DFT results

NbMoRuCo (Pmmm), (001) in-plane biaxial strain of +2.4% by DFT (LDA) → DOS near E_F (about ±0.2 eV) 1.174 states/eV per atom, average Fermi velocity 4.114 10⁵ m/s
wurtzite AlSb (P63mc) by r2SCAN+D3(BJ) → enthalpy of formation -0.2 eV/atom; vs experimental value: AlSb (F-43m): formation enthalpy = -50.4 kJ/mol (298 K, tabulated standard enthalpy)
Sc₅Al₃N₈ (Pm), 33% unlike-species pairs, Pm ordering by DFT-PBE → cell length a 5.360 Å, lattice constant b 3.090 Å, unit-cell edge length c 10.21 Å, density 4.163 g/cm^3, average nearest-neighbor distance 2.138 Å, lattice parameter β (conventional cell) 99.92 °
PbTiO₂S (Amm2), at 8 GPa by HSE03 → calculated band gap 1.4 eV
Nb₃ReS₈ (P6̄m2), at 1.5 GPa by PBE+D3(BJ) → DOS near E_F (about ±0.4 eV) 0.662 states/eV per atom
MoVS₄ (P6̄m2), (0001) in-plane biaxial strain of +0.5% by PBE+D3(BJ) → volume per atom 17 A^3/atom
SbVTe₄, two-dimensional (2D) nanosheet, in-plane uniaxial ε = -1.5%, ⊥ shortest lattice translation by DFT-PBE → DOS near E_F (about ±0.2 eV) 0.527 states/eV per atom, spin polarization P close to the Fermi level 31.00 %, maximum local spin moment 1.352 μ_B, 2D uniaxial stress σ (positive in tension) -0.735 N/m
Sc2MgHfO6 (R-3), at 3 GPa by PBE0+D3(BJ) → calculated minimum vertical band gap 7.145 eV
Ge₂PbC₃ (P3m1), -1.5% uniaxial strain parallel to [0001] by DFT-PBEsol → DOS near E_F (about ±0.2 eV) 0.147 states/eV per atom, strain energy 2.865 meV per atom, tension-positive uniaxial stress -3.999 GPa
face-centered cubic gold by r2SCAN+rVV10 → DOS near E_F (about ±0.4 eV) 0.254 states/eV per atom
Zr₂NiP₂ (P6₃/mmc) by DFT-PBE → maximum local spin moment 0.000 μ_B
Ge₃Si₁₃ (Pm), (001) in-plane biaxial strain of -0.75% by Tersoff (force field) → strain energy 1.506 meV per atom, mean in-plane normal stress in the tension-positive convention -1.592 GPa